Computed values

PbZrO4 (P2/c) / PBEsol / volume per atom 13.1 Å³ per atom
AlB2-type YB2 (P6/mmm) / r²SCAN / volume per atom 12.2 Å³ per atom; vs experimental value: volume 11.98 Å³/atom (diffraction)
orthorhombic chromium orthovanadate / r²SCAN / volume per atom 11.4 Å³ per atom; vs experimental value: volume 11.38 Å³/atom (diffraction)
Mn2Cr3O12 (P21/c) / r2SCAN+U / volume per atom 13.9 Å³ per atom
La3WO7 (Pnma) / HSE06 / volume per atom 14.9 Å³ per atom
TlLaTe4 (P4/nbm) / r2SCAN+rVV10 / volume per atom 34.8 Å³ per atom
In4SnSe8 (P-4) / r2SCAN+rVV10 / volume per atom 29.3 Å³ per atom
SrMg2O3 (Immm), nonmagnetic calculation / r²SCAN / volume per atom 12.2 Å³ per atom
beta-tantalum oxynitride (P21/c) / HSE06 / volume per atom 10.6 Å³ per atom; vs experimental value: volume 10.66 Å³/atom (diffraction)
Tb2SeS (I41/amd) / r²SCAN / volume per atom 22.6 Å³ per atom
Ca4LaTe5 (I4/m) / r2SCAN+rVV10 / volume per atom 32.2 Å³ per atom
Ag2ZnIn2S5 (Cm) / HSE06 / volume per atom 23.7 Å³ per atom
orthorhombic indium monosulfide / HSEsol / volume per atom 23.5 Å³ per atom; vs experimental value: volume 23.29 Å³/atom (diffraction)
CuZnGaTe3 (Cm) / r2SCAN+rVV10 / volume per atom 27.3 Å³ per atom
chalcopyrite LiGaTe2 (I-42d) / HSE06+D3 / volume per atom 27.9 Å³ per atom
SrCrO(BO3) (Pnma) / r2SCAN+U / volume per atom 11.6 Å³ per atom
rhombohedral bismuth / r2SCAN+rVV10 / volume per atom 35.5 Å³ per atom; vs experimental value: volume 35.39 Å³/atom (diffraction)
MgBi2 (Fd-3m) / r2SCAN+rVV10 / volume per atom 32.2 Å³ per atom
LiSnAs (P63mc) / r2SCAN+rVV10 / volume per atom 25.6 Å³ per atom
ZnSnSbP (I212121) / r²SCAN / volume per atom 26.8 Å³ per atom
Sc2SeS (R3m) / r²SCAN / volume per atom 19.0 Å³ per atom
ZrTa2N4 (C2/m) / r²SCAN / volume per atom 12.3 Å³ per atom
InSnTe (R-3m) / r²SCAN / volume per atom 37.1 Å³ per atom
NbCuGe (Pnma) / r²SCAN / volume per atom 14.7 Å³ per atom